Formula & Space group & System & Functional & Remark & Result & lab value \\
\hline
Cs1 Sc10 Te12 & P-3 & - & r²SCAN & - & bulk modulus 52 GPa & - \\
Bi6 C20 In8 Pb5 Sn1 Te1 Ti8 Zr28 & Cm & - & r²SCAN & - & density 7.60 g/cm³; energy above competing phases 55 meV/atom; cohesive energy 5.97 eV/atom; states at Fermi level 0.30 per eV per atom & - \\
Be1 Ca1 F1 P1 & P4/nmm & - & a search for surface states (r2SCAN) & - & calculated reach of empty surface states into the gap 0.00 eV; calculated reach of filled surface states into the gap 0.09 eV; calculated part of the gap that surface states fill 0.09 eV & - \\
BiO2 (bismuth dioxide) & C2/c & start: r²SCAN & G0W0 from r2SCAN & - & least direct gap by G0W0 from r2SCAN 2.62 eV; excess of the least direct gap over the band gap by G0W0 from r2SCAN 0.09 eV & optical gap 2.0 eV (at an unstated temperature) \\
full-Heusler Fe2TiSi & - & (1 1 0) facet, atoms: as cut & r2SCAN+rVV10 & - & semilocal ionisation energy 4.87 eV; semilocal electron affinity 4.07 eV & - \\
Cu3 Li1 O6 Si2 & C2/m & - & HSE & - & calculated band gap 3.27 eV & - \\
βII-lithium orthovanadate & - & - & r2SCAN+U & - & net moment 0.00 μB/atom & - \\
Sc2BiAs & P4/nmm & (001) surface & r²SCAN & - & surface energy 0.33 J/m2 & - \\
Cs1 Rb1 Si1 Te3 & P2_1/c & - & HSE & - & calculated band gap 1.70 eV & - \\
C3 Hf2 In3 O2 Sc7 Sr2 & Pmm2 & - & r²SCAN & - & bulk modulus 76 GPa & - \\
ZnTa2O6 (zinc tantalate) & P321 & (10-10) facet & r²SCAN & - & surface energy 1.22 J/m2 & - \\
Ca3 Ge1 Te4 & R3m & neutral Te vacancy & r2SCAN+rVV10 & - & change of the net moment by a vacancy 0.00 μB & - \\
La1 Pb7 & P4/mmm & - & r²SCAN & - & bulk modulus 46 GPa & - \\
Gd2Ge2O7 (gadolinium pyrogermanate) & P4_12_12 & - & HSE & - & calculated least direct gap 5.67 eV & - \\
HgZn3O4 & Pmn21 & - & r²SCAN & - & shear modulus 29 GPa; Young's modulus 81 GPa & - \\
KCuMgSnS4 & P31 & - & HSE & - & energy of formation -0.92 eV/atom & - \\
Re1 Si10 W4 & I4/m & - & r²SCAN & - & shear modulus 189 GPa; Young's modulus 448 GPa & - \\
Ag1 Al4 O7 & C2/m & - & r²SCAN & - & energy of formation -2.73 eV/atom & - \\
La3 Sb2 Se3 & P4/nmm & - & r²SCAN & - & density 6.49 g/cm³; cohesive energy 4.94 eV/atom; states at Fermi level 0.255 per eV per atom & - \\
Al2 Ge2 Sr2 Te1 & R-3m & - & r²SCAN & - & density 4.43 g/cm³; energy above competing phases 46 meV/atom; cohesive energy 3.86 eV/atom & - \\
Ac1 Sn3 & R-3m & - & r²SCAN & - & density 8.11 g/cm³; cohesive energy 3.83 eV/atom; states at Fermi level 0.494 per eV per atom & - \\
Zr2WRe3 & R-3m & - & r²SCAN & - & volume 17.6 Å³/atom & - \\
Al1 Be1 Cu1 Hg1 Te4 & I-4 & H interstitial defect & the study of a defect (r2SCAN, against HSE06's band edges) & - & defect's formation energy in mid-gap, under the growth that favours it 1.79 eV & - \\
Ca1 Mg1 S4 Sn2 & R-3m & - & r2SCAN+rVV10 & - & density 3.97 g/cm³; cohesive energy 4.10 eV/atom & - \\
Ag2Mn(CO3)2 & R-3 & - & r2SCAN+U+rVV10 & - & largest atomic moment 4.27 μB; magnetisation 0.00 T; lead of parallel spins over the best other order -6 meV per magnetic atom & - \\
Bi2 Hg1 O4 & P2_1/c & - & r2SCAN+rVV10 & - & volume 17.6 Å³/atom & - \\
Hf5 Mg3 O13 & R-3 & - & r²SCAN & - & net moment 0.00 μB/atom & - \\
As2S5 (arsenic pentasulfide) & Fdd2 & (0 0 1) facet & r2SCAN+rVV10 & may be polar & surface energy 0.29 J/m2 & - \\
As2 Mg4 Te1 & Fd-3m & - & r2SCAN+rVV10 & - & volume 26.1 Å³/atom & - \\
Ba1 O6 Sr2 & C2/m & - & r²SCAN & - & shear modulus 42 GPa; Young's modulus 107 GPa & - \\
B4 W1 Y1 & Pbam & - & r²SCAN & - & bulk modulus 229 GPa & - \\
Ag3 Hg2 Mg2 Na2 S14 Tl5 & C222 & (1 0 0) facet & r²SCAN & may be polar & surface energy 0.73 J/m2 & - \\